Computed values

According to MACE-MPA-0 (machine-learned potential), CsCl-type AgCl has a cell volume per atom of 19.9 A^3/atom. Experiment gives AgCl (Fm-3m) a volume of 21.33 Å³/atom (diffraction).
According to AM05, V3TaC4 (Pm-3m) has a DOS within ~0.2 eV of E_F of 0.535 states/eV per atom, a G_VRH of 230.4 GPa, a modulus of elasticity (Hill average) of 560.3 GPa, a C11 of 730.5 GPa, a C12 of 128.2 GPa and a C44 of 192.4 GPa.
According to r2SCAN+D3(BJ), Ga4Se3S (P3m1) (-1.5% biaxial strain in the (0001) plane) has an electron effective mass of 0.50 m_0.
At the DFT (LDA) level, Nb3TaSb4 (C2) shows a theoretical electronic band gap of 0.00 eV.
At the DFT-PBEsol level, WNb (R-3m) shows a cell volume per atom of 17.0 A^3/atom.
At the EAM (force field) level, Cu2Pt (P-3m1) ((0001)-plane biaxial strain: +1.5%, cell clamped out of plane) shows an E_strained − E_unstrained of 5.900 meV atom⁻¹ and an average in-plane normal stress (+ tensile, − compressive) of 4.866 GPa.
According to DFT (LDA), Ga2SeS (P3m1) (uniaxial [1-100] strain of +3%) has a directional harmonic mean hole mass ⟨1/m_h*⟩⁻¹ of 0.217 m_0.
According to DFT-PBE, MoHg2O4 (I4/mmm) has an enthalpy of formation of -0.95 eV per atom.
At the PET-OMAD-S (machine-learned potential) level, InN (P-6m2) shows an energy difference ΔE with respect to the wurtzite phase of 503.3 meV atom⁻¹.
According to DFT-PBEsol, V2MnO6 (C2/m) has a theoretical electronic band gap of 0.37 eV. Experimentally, it has a band gap of 1.31 eV (powder, diffuse reflectance).
According to PET-OMat-S (machine-learned potential), ZrSiGe2 (R3m) (remark: without LO-TO splitting) has a highest optical phonon frequency at Γ of 323 cm-1.
According to PET-MAD-S 1.6 (machine-learned potential), Sn3Ge4Si3 (Cm) has a θ_D^el of 292.7 K.
At the BLYP level, ThVB4 (Cmmm) shows a DOS within ~0.4 eV of E_F of 0.272 states/eV per atom.
At the PBEsol+D3(BJ) level, GaInSe2 (R3m) shows a directional harmonic mean hole mass ⟨1/m_h*⟩⁻¹ of 0.121 m_0.
At the WC level, low kalsilite (AlKSiO4) shows an electron effective mass of 0.49 m_0.
According to optB88-vdW, TiSi2O6 (C222) has a cell volume per atom of 15.8 A^3/atom.
At the DFT-PBE level, CaSr2O3 (P-3m1) ((0001) plane strained biaxially by -1.2%) shows an E_strained − E_unstrained of 3.073 meV atom⁻¹ and an average in-plane normal stress (+ tensile, − compressive) of -2.354 GPa.
At the r2SCAN+D3(BJ)-ATM level, TiHfO4 (C2/m) ((010) plane strained biaxially by +2%) shows an E_strained − E_unstrained of 10.82 meV atom⁻¹ and an average in-plane normal stress (+ tensile, − compressive) of 6.486 GPa.
According to DFT (LDA), PbHgTe2 (R-3m) (remark: without LO-TO splitting) has a highest optical phonon frequency at Γ of 122 cm-1.
At the DFT (r2SCAN) level, rutile NiF2 (P42/mnm) ((001) plane strained biaxially by +0.8%) shows an electron effective mass of 2.19 m_0.
At the DFT-PBEsol level, InBNSb (P3m1) ((11-20) plane strained biaxially by +1.5%) (remark: doubtful) shows a mean Fermi velocity ⟨v_F⟩ of 3.844 10⁵ m/s.
At the non-SCC DFTB+LJ (tight binding) level, a 2D form of MoS2 (uniaxial strain of +0.5% parallel to the shortest primitive vector) shows an electron effective mass of 0.59 m_0.
At the DFT (LDA) level, B2 AuZn (Pm-3m) shows a cell volume per atom of 14.9 A^3/atom. In the lab, AuZn (Pm-3m) shows a volume of 15.58 Å³/atom (diffraction).
At the AM05 level, wurtzite GaP shows a cell volume per atom of 20.5 A^3/atom. As measured, GaP (F-43m) has a volume of 20.24 Å³/atom (diffraction).
At the PET-OMAD-S+D3(BJ) (machine-learned potential) level, Al3In2P5 (Imm2) shows a bulk modulus K of 80 GPa.
At the DFT-PBEsol level, TaNbP2 (C2) shows a cell volume per atom of 15.5 A^3/atom.
According to DFT-PBE, L12 PtFe3 has a cell volume per atom of 13.0 A^3/atom. In the lab, it shows a volume of 12.97 Å³/atom (diffraction).
According to MEAM (force field), Co2Fe (C2/m) (+1.5% uniaxial deformation along [001], cell otherwise fixed) has an E_strained − E_unstrained of 3.400 meV atom⁻¹ and a σ (uniaxial, tension positive) of 5.980 GPa.
According to DFT-PBE, zeta-Zn13Fe ((001) plane strained biaxially by -1%) has a magnetization M of 0.05 Bohr magnetons per atom.
According to rSCAN, B2SbAs (R3m) has a cell volume per atom of 15.9 A^3/atom.
According to rev-vdW-DF2, Pt3Hf5Si8 (Pm) (in the Ti5Pt3Si8 lattice) has a DOS within ~0.4 eV of E_F of 0.341 states/eV per atom.
At the EAM (force field) level, CuTa3 (Pm-3m) shows a cell volume per atom of 15.5 A^3/atom.